First-principles data

CSi<sub>9</sub> (I-4, tetragonal) by GFN1-xTB (tight binding) (remark: without LO-TO splitting) → highest optical phonon frequency at Γ 522 cm⁻¹
ordered MoS<sub>1.5</sub>Te<sub>0.5</sub> (P3m1, trigonal) by rVV10 (remark: without LO-TO splitting) → highest optical phonon frequency at Γ 369 cm⁻¹
Hf<sub>2</sub>CoP (Amm2, orthorhombic) by vdW-DF-cx → DOS within ~0.2 eV of E<sub>F</sub> 0.969 states/eV per atom, Fermi-surface average of v<sub>F</sub> 2.426 10⁵ m/s
C38-type manganese aluminum germanide, +1% strain applied along the [001] axis by PBEsol → atomic volume 14 Å^3/atom [measured: unstrained MnAlGe (P4/nmm): volume = 15.15 Å³/atom (diffraction)]